First-principles data

formula  space group  case  theory  remark  result  experimental value
MgAgAs-type ErPdSb  -  -  PBE  4f levels left out  calculated Eg 0.21 eV  band gap = 0.28 eV (polycrystal, Arrhenius slope of high-temperature resistivity)
CsNaSe  P63/mmc  -  r2SCAN+rVV10  -  crystal density 3.74 g/cc; energy relative to the most stable decomposition products 76 meV/atom; E_coh 2.80 eV per atom  -
UPt2Si2  P4/nmm  -  r2SCAN  -  formation energy -0.97 eV per atom  -
Cs2SbBrCl5  P4/mmm  -  HSEsol  -  calculated smallest direct band-gap energy Eg,dir 1.10 eV; calculated band gap with SOC 0.83 eV; crystal density 3.66 g/cc; energy relative to the most stable decomposition products -6 meV/atom  -
NaBiO3  Pnma  -  HSE06  -  calculated smallest direct band-gap energy Eg,dir 1.48 eV  -
Tm3Ir  Pnma  -  r2SCAN  4f moments left out  net spin moment 0.00 μ_B/atom  -
VCl2·2H2O  P2_1  element: V  PBEsol+U+V (U and V by linear response)  -  highest PBEsol+U+V on-site magnetic moment 2.26 μB  -
Ca2PtZn  Amm2  -  r2SCAN  -  volume per atom 24.4 Å3/atom  -